DFT results

Al3 As1 P2 (P3m1), uniaxial strain ε = +1.5% along [1$\bar{1}$00] by r2SCAN (remark: without LO-TO splitting) → ω$_{max}$(Γ) 442 cm^-1
Mo8NbW (P-1), on the lattice of Mo8CrW by PBEsol (remark: without LO-TO splitting) → ω$_{max}$(Γ) 294 cm^-1
Ge2 Ni1 Sr1 Zn1 (I4mm) by PBEsol (remark: without LO-TO splitting) → ω$_{max}$(Γ) 249 cm^-1
Nb1 Ru3 Si4 (R3) by HISS (remark: without LO-TO splitting) → ω$_{max}$(Γ) 454 cm^-1
Ag2HgSnSTe3 (Cm), at 6 GPa by PBEsol (remark: without LO-TO splitting) → ω$_{max}$(Γ) 339 cm^-1
ZrNiGe half-Heusler, (001) in-plane biaxial strain of +3%, no out-of-plane cell relaxation by SG4 (remark: without LO-TO splitting) → ω$_{max}$(Γ) 234 cm^-1
Sr3Ti2ZrO9 (P-3m1) by PBEsol (remark: without LO-TO splitting) → ω$_{max}$(Γ) 845 cm^-1
Cd2 Hg1 S1 Se3 Zn1 (Pmm2), (001)-plane biaxial strain: -1.2% by r2SCAN (remark: without LO-TO splitting) → ω$_{max}$(Γ) 269 cm^-1
Ga1 In1 K2 O4 (P2/m) by PBEsol (remark: without LO-TO splitting) → ω$_{max}$(Γ) 521 cm^-1
A15 Cr$_{3}$Ge, (001)-plane biaxial strain: -3% by HSE06 (remark: without LO-TO splitting) → ω$_{max}$(Γ) 387 cm^-1
ordered Mg$_{0.75}$Hg$_{0.25}$S (P$\bar{4}$3m) by PET-OMAD-S (machine-learned potential) (remark: without LO-TO splitting) → ω$_{max}$(Γ) 342 cm^-1
RbCN (Pmmn) by vdW-DF-cx (remark: without LO-TO splitting) → ω$_{max}$(Γ) 2048 cm^-1
Cd1 Ni6 Ta1 (P4/mmm), fixed TaNi$_{6}$In cell by r2SCAN (remark: without LO-TO splitting) → ω$_{max}$(Γ) 256 cm^-1
As1 Cl5 Rb2 (I4mm) by PBEsol (remark: without LO-TO splitting) → ω$_{max}$(Γ) 374 cm^-1
Ba1 Mo1 O4 (I4$_{1}$/amd) by r2SCAN (remark: without LO-TO splitting) → ω$_{max}$(Γ) 920 cm^-1 [experiment: Ba1 Mo1 O4 (I41/a): highest zone-centre phonon = 892 cm⁻¹ (spontaneous Raman)]
Au5 Sn1 (R32), uniaxial strain ε = +0.75% along [0001] by PBEsol (remark: without LO-TO splitting) → ω$_{max}$(Γ) 138 cm^-1
Al5 As4 In2 P3 (R3m), (0001)-plane biaxial strain: -0.5% by PBEsol (remark: without LO-TO splitting) → ω$_{max}$(Γ) 443 cm^-1
As1 B2 Sb1 (R3m), uniaxial strain ε = -1.5% along [1$\bar{1}$00] by r2SCAN (remark: without LO-TO splitting) → ω$_{max}$(Γ) 682 cm^-1
CsNS3 (R3m), on the lattice of FrNS3 by r2SCAN (remark: without LO-TO splitting) → ω$_{max}$(Γ) 810 cm^-1
Br (Fmmm), P = 2 GPa by r2SCAN+D3(BJ) (remark: without LO-TO splitting) → ω$_{max}$(Γ) 243 cm^-1 [experiment: Br (Cmce) at ambient pressure: highest zone-centre phonon = 302 cm⁻¹ (Raman spectroscopy)]
γ-TiCu, applied [100]–[001] shear of +4.5% by PBEsol (remark: without LO-TO splitting) → ω$_{max}$(Γ) 315 cm^-1
Al1 Se3 Te1 Tl1 Zn1 (P1), (001)-plane biaxial strain: -1% by HSE06 (remark: without LO-TO splitting) → ω$_{max}$(Γ) 358 cm^-1
rhombohedral Ba$_{2}$BiSbO$_{6}$ by PBEsol (remark: without LO-TO splitting) → ω$_{max}$(Γ) 665 cm^-1
NbGa (Cmcm) by PET-OMAD-S (machine-learned potential) (remark: without LO-TO splitting) → ω$_{max}$(Γ) 295 cm^-1
Cl1 H1 O1 Th1 (R$\bar{3}$m) by HSE06+D3(BJ) (remark: without LO-TO splitting) → ω$_{max}$(Γ) 1380 cm^-1
Ga1 Ir1 Sc1 (P$\bar{6}$m2) by PBEsol (remark: without LO-TO splitting) → ω$_{max}$(Γ) 252 cm^-1
Al2 Mo1 Ni1 (Fm$\bar{3}$m), (001)-plane biaxial strain: +3% by HSE06 (remark: without LO-TO splitting) → ω$_{max}$(Γ) 315 cm^-1
MgCdHg3S5 (R3m), -3% biaxial strain in the (10-10) plane by r2SCAN (remark: without LO-TO splitting) → ω$_{max}$(Γ) 371 cm^-1
B4 Ni2 Ta1 (Immm) by PBEsol (remark: without LO-TO splitting) → ω$_{max}$(Γ) 845 cm^-1
Ba1 Ir2 Ni1 (R$\bar{3}$m) by HSE06 (remark: without LO-TO splitting) → ω$_{max}$(Γ) 237 cm^-1
Sc2FeRuIn2 (Amm2), +3.6% uniaxial strain along [100] by SOGGA (remark: without LO-TO splitting) → ω$_{max}$(Γ) 284 cm^-1
Ag1 In1 S1 Te1 (I2$_{1}$2$_{1}$2$_{1}$) by r2SCAN (remark: without LO-TO splitting) → ω$_{max}$(Γ) 290 cm^-1